Within LDA, FePt (C2/m) is found to have a magnetic moment of 1.52 Bohr magnetons per atom. Experiment gives FePt (P4/mmm) a net moment of 1.7 μB/atom.
SrFeB (P4/nmm) was studied in HSEsol, where its magnetic moment equals 0.43 Bohr magnetons per atom.